Simulation summary

At the HISS level, Magnéli phase Ti4O7 (geometry optimized at the r²SCAN+U level) shows a calculated minimum direct band gap of 2.13 eV.

At the HSEsol level, K4Ge(P2S6)2 (C2/c) shows a calculated minimum direct band gap of 3.32 eV.

At the r2SCANh level, CdI2-type CoI2 (at the r2SCAN+U+rVV10 geometry) shows a calculated minimum direct band gap of 2.32 eV.

According to HISS, chalcopyrite CuInSe2 (based on the r2SCAN crystal structure) has a calculated minimum direct band gap of 1.16 eV. In the lab, CuInSe2 (I-42d) shows a band gap of 1.01 eV.

At the PBE+D3 level, tetragonal γ-LiAlO2 shows a calculated minimum direct band gap of 4.79 eV.

According to r2SCAN0, cubic perovskite RbCoF3 has a calculated minimum direct band gap of 6.75 eV.

At the HSE06+D3 level, LiGaS2 (Pna21) shows a calculated minimum direct band gap of 4.43 eV. Measurements on LiGaS2 (Pna21) find an optical gap of 4.02 eV (at 80 K, from a Tauc plot of absorption, on a single crystal).

At the HSE06 level, zinc blende GaN (F-43m) shows a calculated minimum direct band gap of 3.00 eV. As measured, GaN (F-43m) has a band gap of 3.3 eV (zincblende, 0 K, direct).

At the an optimally tuned hybrid level, cristobalite-type BPO4 (I-4) (based on the r2SCAN crystal structure) shows a calculated minimum direct band gap of 12.03 eV.

According to HSE06, Gd(NO3)(OH)2 (P21) has a calculated minimum direct band gap of 5.80 eV.

At the LC-ωPBE level, Sr2CdGe2OS6 (P-421m) (based on the r2SCAN crystal structure) shows a calculated minimum direct band gap of 8.80 eV. Experiment gives it a band gap of 2.95 eV (tetragonal).

According to vdW-DF2, ZrS3 (P21/m) has a calculated minimum direct band gap of 1.37 eV. In the lab, it shows a smallest direct gap of 2.57 eV (ZrSe3 type, single crystal, E perpendicular to b, optical absorption).

At the CAM-B3LYP level, tetragonal TlS (I4/mcm) (based on the r²SCAN-rVV10 crystal structure) shows a calculated minimum direct band gap of 4.00 eV. Experiment gives TlS (TlS II, α-NaFeO2 type, R-3m) an optical gap of 1.0 eV (298 K, metastable high-pressure phase, measured at ambient pressure; approximate, ±0.1 eV, optical absorption).

At the G0W0@r2SCAN level, calcite-type FeBO3 (R-3c) (on the r2SCAN+U structure) shows a calculated minimum direct band gap of 3.27 eV.

According to CAM-B3LYP, Cs2In2(Te4O10)(TeO3)2 (P-1) (based on the r2SCAN crystal structure) has a calculated minimum direct band gap of 7.44 eV.

According to r2SCANh, EuGa2Se4 (Fddd) (based on the r²SCAN-rVV10 crystal structure) has a calculated minimum direct band gap of 1.36 eV.

At the r2SCAN+rVV10 level, antifluorite K2Se (Fm-3m) shows a calculated minimum direct band gap of 2.64 eV.

At the G0W0@HSE06 level, defect stannite HgIn2Te4 (based on the r²SCAN-rVV10 crystal structure) shows a calculated minimum direct band gap of 1.46 eV. Experimentally, it has a band gap of 0.9 eV (defect stannite, single crystal, 300 K, direct, E perpendicular to c, electroreflectance).

According to PBE0, Tl4PbTe3 (I4/mcm) (based on the r²SCAN-rVV10 crystal structure) has a calculated minimum direct band gap of 0.90 eV. In experiments on it, the band gap is 0.19 eV (tetragonal, single crystal, ellipsometry / UV-vis diffuse reflectance).

According to revTPSS, Cs2TeI6 (Fm-3m) has a calculated minimum direct band gap of 1.83 eV.

According to r2SCAN-L, TiS3 (P21/m) has a calculated minimum direct band gap of 0.46 eV. Measurements on it find a band gap of 1.3 eV.

According to evGW0, NaSb (P21/c) (based on the r²SCAN-rVV10 crystal structure) has a calculated minimum direct band gap of 1.38 eV. When it is measured, the band gap is 0.82 eV.

At the HSE06 level, Ba3Tb2P4S16 (Pbcn) (based on the r2SCAN crystal structure) (remark: 4f levels left out) shows a calculated minimum direct band gap of 3.40 eV.

According to evGW0, zinc-blende GaAs (F-43m) (on the r2SCAN structure) has a calculated minimum direct band gap of 1.54 eV. In the lab, it shows a band gap of 1.42 eV (zincblende, 300 K, spectroscopic ellipsometry).

According to HSEsol, alpha-Fe2O3 (R-3c) has a calculated minimum direct band gap of 3.34 eV. As measured, it has a smallest direct gap of 2.58 eV (corundum, photoelectrochemical spectral response).

At the HSE06 level, EuF2 (Fm-3m) shows a calculated minimum direct band gap of 2.64 eV.

At the r2SCANh level, PbCl2-type ThS2 shows a calculated minimum direct band gap of 1.95 eV.

According to LAK, anduoite (RuAs2) (based on the r2SCAN crystal structure) has a calculated minimum direct band gap of 1.09 eV.

According to OFR2, CrF3 (R-3c) has a calculated minimum direct band gap of 2.39 eV.

At the LC-ωPBE level, Pb2O3 (P21/c) (based on the r2SCAN crystal structure) shows a calculated minimum direct band gap of 6.82 eV.

At the revTPSS level, NaCeP2Se6 (P21/c) shows a calculated minimum direct band gap of 0.42 eV.

At the G0W0@HSE06 level, spinel ZnGa2O4 (Fd-3m) (based on the r2SCAN crystal structure) shows a calculated minimum direct band gap of 5.66 eV.